[r²SCAN+U and HSE06] monoclinic CaMoO3 (calcium molybdenum oxide) (P21/c): electronic dielectric constant = 7.06, vibrational part of the static dielectric constant = 16.0, refractive index n = 2.66, optical birefringence = 0.524, sub-bandgap reflectance = 0.205, optical polarizability = 9.58 Å³ per formula unit
[r²SCAN+U and HSE06] ZnNi4O5 (C2/m): electronic dielectric constant = 4.93, vibrational part of the static dielectric constant = 8.44, refractive index n = 2.22, optical birefringence = 0.004, sub-bandgap reflectance = 0.144, optical polarizability = 12.5 Å³ per formula unit
[HSE06] orthorhombic ZnScInS3 (zinc scandium indium sulfide) (Cmcm): electronic dielectric constant = 7.03, refractive index n = 2.65, optical birefringence = 0.040, sub-bandgap reflectance = 0.205, optical polarizability = 21.3 Å³ per formula unit
[r²SCAN and PBEsol] monoclinic GdS2 (gadolinium disulfide) (P21/c): electronic dielectric constant = 10.9, vibrational part of the static dielectric constant = 12.1, refractive index n = 3.30, optical birefringence = 0.562, sub-bandgap reflectance = 0.286, optical polarizability = 11.4 Å³ per formula unit
[r²SCAN] monoclinic InGaHfF6 (indium gallium hafnium fluoride) (C2) (remark: has imaginary modes): electronic dielectric constant = 2.75, refractive index n = 1.66, optical birefringence = 0.074, sub-bandgap reflectance = 0.061, optical polarizability = 15.7 Å³ per formula unit, highest infrared-active longitudinal optical mode frequency = 586 cm⁻¹
[r²SCAN and r²SCAN+rVV10] Tl4PbI6 (Pbam): electronic dielectric constant = 6.24, vibrational part of the static dielectric constant = 14.0, refractive index n = 2.50, optical birefringence = 0.013, sub-bandgap reflectance = 0.183, optical polarizability = 64.9 Å³ per formula unit
[r²SCAN] hexagonal CuGeS7Y3 (P63): electronic dielectric constant = 7.06, vibrational part of the static dielectric constant = 8.16, refractive index n = 2.66, optical birefringence = 0.039, sub-bandgap reflectance = 0.205, optical polarizability = 39.2 Å³ per formula unit
[HSE06] SrMgGe2O6 (C2/c): electronic dielectric constant = 3.06, refractive index n = 1.75, optical birefringence = 0.030, sub-bandgap reflectance = 0.074, optical polarizability = 12.2 Å³ per formula unit
[r²SCAN] orthorhombic ClO3SrV (Pnma): electronic dielectric constant = 3.88, vibrational part of the static dielectric constant = 9.83, refractive index n = 1.97, optical birefringence = 0.313, sub-bandgap reflectance = 0.107, optical polarizability = 10.8 Å³ per formula unit
[r²SCAN] orthorhombic Ag3PS4 (silver thiophosphate) (Pmn21): electronic dielectric constant = 6.45, vibrational part of the static dielectric constant = 2.85, refractive index n = 2.54, optical birefringence = 0.051, sub-bandgap reflectance = 0.189, optical polarizability = 26.4 Å³ per formula unit
[r²SCAN] gamma-tellurium dioxide: electronic dielectric constant = 4.56, vibrational part of the static dielectric constant = 10.6, refractive index n = 2.14, optical birefringence = 0.114, sub-bandgap reflectance = 0.131, optical polarizability = 6.16 Å³ per formula unit [experimental value: TeO2 (alpha, tetragonal paratellurite, P41212): electronic permittivity = 5.38 (single crystal, along c, 300 K, FT-IR reflectance); TeO2 (phase not stated): refractive index = 2.26 (at 633 nm, circularly polarised light); TeO2 (tellurite, Pbca): size of the birefringence = 0.35 (single crystal, at 671 nm)]
[r²SCAN+U and HSE06] orthorhombic BaCe2O4 (barium cerium oxide) (Pnma): electronic dielectric constant = 4.07, vibrational part of the static dielectric constant = 19.5, refractive index n = 2.02, optical birefringence = 0.038, sub-bandgap reflectance = 0.114, optical polarizability = 14.8 Å³ per formula unit